First-principles data

Hf2ZrNbN4 [Cmmm]
functional: DFT-r2SCAN
average volume per atom: 11 Å³/atom

MgSnO2 [P4mm, no. 99]
functional: PBEsol+D3
remark: doubtful: it relaxed to a cell whose proportions differ from the given one's by over 8%
average volume per atom: 17 Å³/atom

Ti8C5 [R-3m, no. 166], under biaxial strain of +0.5% in the (11-20) plane
functional: DFT-PBEsol
average volume per atom: 12 Å³/atom

Mo3WN2 [Imm2, no. 44], under biaxial strain of +1.5% in the (001) plane
functional: DFT-PBE
average volume per atom: 12 Å³/atom

CdZn2SSe2 [Cm]
functional: DFT-PBEsol
average volume per atom: 23 Å³/atom

CoNiPI [P3m1]
functional: rev-vdW-DF2
average volume per atom: 19 Å³/atom

L12 SnPt3
functional: DFT-r2SCAN
average volume per atom: 16 Å³/atom
measured: volume = 16.00 Å³/atom (diffraction)

Ta3ZrSi2 [Pmc2_1, no. 26], under biaxial strain of +3% in the (001) plane
functional: DFT-PBEsol
average volume per atom: 17 Å³/atom

Zn3Cd [Pmm2, no. 25]
functional: DFT-PBE
average volume per atom: 17 Å³/atom

NbAl3O7 [Cmmm, no. 65]
functional: SevenNet-0 (machine-learned potential)
average volume per atom: 11 Å³/atom

PtAl2 (platinum dialuminide) [I4/mmm, no. 139], under biaxial strain of -3% in the (001) plane
functional: PET-OMat-S (machine-learned potential)
average volume per atom: 15 Å³/atom
measured: unstrained PtAl2 (Fm-3m): volume = 17.20 Å³/atom (diffraction)

Al5N2PAs2 [R3m, no. 160], -1.6% axial strain in the [0001] direction
functional: DFT-PBE
average volume per atom: 17 Å³/atom